Computed values

- zinc blende GaAs (F4̄3m, no. 216): PBE0 calculated bandgap 1.45 eV; vs observed: band gap = 1.42 eV (sphalerite, 298 K)
- cubic BaZrO3 (Pm-3m), at 1.5 GPa: GW (G0W0 from PBE) calculated bandgap 4.64 eV; vs observed: BaZrO3 (Pm-3m) at ambient pressure: band gap = 4.93 eV (powder, diffuse reflectance)
- B1 MgS, +2.25% biaxial strain in the (111) plane: HSE06@PBE calculated bandgap 3.60 eV
- KBiTi₂O₆ (P4/mmm, no. 123), on the lattice of KBiHf2O6: PBE0 calculated bandgap 3.56 eV; vs observed: unstrained K0.5Bi0.5TiO3 (alloy, P4mm): optical gap = 3.01 eV (ceramic, direct-gap Tauc plot, UV-visible Tauc plot)
- SbIn₂P₃ (P6̄m2, no. 187): PBE+D3 calculated bandgap 0.00 eV
- AgO4I (I-42m), +0.8% biaxial strain in the (001) plane: PBE+D3 (remark: doubtful: the gap is so narrow that the bands may be crossed or inverted) calculated bandgap 0.04 eV; vs observed: unstrained AgO4I (I41/a): band gap = 1.69 eV (direct)
- CuAu-ordered Ga₂PAs: HSE06@PBE calculated bandgap 1.59 eV; vs observed: Ga2PAs (alloy, F-43m): band gap = 2.0 eV (300 K)
- HfZrVTe₆ (P3m1, no. 156), +3% uniaxial strain along [1-100]: PBE+D3(BJ) calculated bandgap 0.00 eV
- CdZnSSe (P3m1, no. 156), on the lattice of MgZnSSe: PBEsol calculated bandgap 0.86 eV; vs observed: Cd0.5Zn0.5S0.5Se0.5 (wurtzite, P63mc): band gap = 2.43 eV (film, 300 K, optical transmission)
- PtNiGeSi (Pmc2₁, no. 26), -0.5% biaxial strain in the (001) plane: vdW-DF-C09 calculated bandgap 0.00 eV
- MgSiO₃ (C2/m, no. 12): PBEsol calculated bandgap 4.54 eV; vs observed: MgSiO3 (enstatite, Pbca): band gap = 8.8 eV (300 K, normal-incidence specular reflectance)
- BiAsSTe₂ (R3m, no. 160), on the lattice of BiSbSTe2: PW91 (remark: doubtful: the gap is so narrow that the bands may be crossed or inverted) calculated bandgap 0.14 eV
- GaN (P6₃/mmc, no. 194), at 2 GPa: HSE06@PBE calculated bandgap 2.46 eV; vs observed: GaN (P63mc) at ambient pressure: band gap = 3.4 eV (bulk)
- Pb₃Si (R3m, no. 160): TPSS calculated bandgap 0.00 eV
- cristobalite-type GeO₂ (P4₁2₁2, no. 92), -1.6% biaxial strain in the (110) plane: PBE+D3(BJ) calculated bandgap 3.12 eV; vs observed: unstrained GeO2 (rutile, P42/mnm): band gap = 4.68 eV (10 K, optical absorption)
- Ge₂CO₆ (C2, no. 5), on the lattice of Si2CO6: HSEsol calculated bandgap 5.92 eV
- MnNiF4 (P4/nbm): optB86b-vdW calculated bandgap 0.00 eV
- La2PbSnO6 (R-3): HSEsol calculated bandgap 3.35 eV
- GaAlO₃ (Cm, no. 8): HSE06@PBE calculated bandgap 4.97 eV; vs observed: GaAlO3 (alloy, R-3c): band gap = 6.45 eV (film, XPS energy-loss onset)
- Co3O4 (Fd-3m): PBEsol (remark: not the ground state; doubtful: the gap is so narrow that the bands may be crossed or inverted) calculated bandgap 0.12 eV
- In₈Se₅S₃ (P3m1, no. 156): RPBE+D3 calculated bandgap 0.56 eV
- ZrHf₂SiO₈ (P3m1, no. 156), at 8 GPa: PBE calculated bandgap 4.54 eV
- MgZn₃O₄ (Pm, no. 6), Pm order with 38% unlike pairs: PBE+D3(BJ) calculated bandgap 1.31 eV; vs observed: MgZn3O4 (alloy, P63mc): band gap = 3.83 eV (film, optical absorption)
- MgPbSSe (R3m, no. 160): HSE06@PBE calculated bandgap 1.30 eV
- 2H-CuGaO₂ (P6₃/mmc, no. 194): GW (G0W0 from PBE) calculated bandgap 2.16 eV; vs observed: CuGaO2 (delafossite): optical gap = 3.6 eV (direct absorption edge)
- hexagonal WSi₂ (P6₄22, no. 181): HSE03 calculated bandgap 0.34 eV; vs observed: WSi2 (hexagonal, P6222): band gap = 0.4 eV (film, from temperature dependence of resistivity, resistivity versus temperature)
- KScSn₂O₆ (Amm2, no. 38): r2SCAN calculated bandgap 2.07 eV
- Se (P3₂21, no. 154): HSE06@PBE calculated bandgap 1.86 eV; vs observed: Se (trigonal): band gap = 1.8 eV (300 K, direct)
- RuTl3 (P42/mnm): SCAN calculated bandgap 0.33 eV
- AlBNAs (P-6m2): PBEsol0 (remark: doubtful: the run may have ended in a false, metastable or unconverged electronic or spin state) calculated bandgap 0.00 eV
- wurtzite BN, +2.4% biaxial strain in the (0001) plane: GW (G0W0 from PBE) calculated bandgap 6.91 eV; vs observed: unstrained BN (h-BN, P63/mmc): band gap = 5.97 eV (approximate)
- LiNbO₂S (Cc, no. 9), +2.25% biaxial strain in the (001) plane, other dimensions held: HSE06@PBE calculated bandgap 1.85 eV